DFT results

## GeSe, atomically thin sheet, +3% biaxial strain in its plane
HSEsol results
computed minimum direct band gap: 1.522 eV

## GaIn7Te4Se4 (Pm), +1% uniaxial strain along [100]
r2SCAN+D3(BJ) results
E_strain: 0.502 meV atom⁻¹
σ (uniaxial, tension positive): 0.524 GPa

## Ge2SnN4 (Pm)
PBEsol results
average Sn-site bond length (4 nearest neighbors): 2.007 Å

## MnFe2Ni9 (P4/mmm), -1.5% biaxial strain in the (110) plane
PBEsol results
DOS within ~0.4 eV of EF: 0.801 states/eV per atom
spin polarisation of the electronic states near the Fermi level: -33.65 %
highest spin magnetic moment among all atomic sites: 3.070 μB
E_strain: 7.279 meV atom⁻¹
mean in-plane normal stress in the tension-positive convention: -6.907 GPa

## ordered La5Ge1.5Si1.5 (P-62m)
MACE-MPA-0 (machine-learned potential) results
remark: without LO-TO splitting
maximum zone-center phonon frequency (no LO-TO splitting): 219 cm^-1

## Co2Pt4Ge3 (Amm2), +1% biaxial strain in the (001) plane
PBE results
longest Ge–neighbour distance in the first coordination sphere: 2.827 Å
out-of-plane strain normal to (001): -1.405 %

## CrTi3ZrN5 (I4mm)
HSE06 results
magnetic moment per atom: 0.2 Bohr magnetons per atom

## monoclinic HfO2 (P21/c)
PBE results
B0: 198 GPa
experiment: bulk modulus = 195 GPa (X-ray diffraction under pressure)

## Ni4SiV3 (Pm)
PBE results
remark: doubtful: it includes the strain energy of another functional's geometry
ΔEf: -0.2 eV/atom

## Ir6GeAs (R-3m)
PET-OMat-S (machine-learned potential) results
ΔEf: 0.3 eV/atom

## AlLaO3 (Imma), +3.6% biaxial strain in the (001) plane
r2SCAN results
computed minimum direct band gap: 4.266 eV
experiment: unstrained AlLaO3 (perovskite, R-3c): band gap = 5.6 eV

## wolframite-type WMgO4
PET-OMat-S+D3(BJ) (machine-learned potential) results
mean atomic volume: 11 Å³/atom
experiment: volume = 10.98 Å³/atom (diffraction)

## Sn2NiPdCu4 (Pmm2), -3% biaxial strain in the (001) plane
PBE results
DOS within ~0.2 eV of EF: 0.374 states/eV per atom

## SnCd2 (P6_3/mmc), at 6 GPa
PBE results
unit-cell parameter a: 5.136 Å
unit cell dimension c: 5.944 Å
crystal density: 8.401 g cm⁻³
mean nearest-neighbour (NN) spacing: 2.968 Å
average Sn-site bond length (11 nearest neighbors): 3.158 Å

## In2SeS (P-6m2), at 0.5 GPa
PBE0@PBE results
computed Eg: 1.7 eV

## alpha-NaS, -3% uniaxial strain along [1-100]
PBE+D4 results
average electron effective mass: 0.38 m₀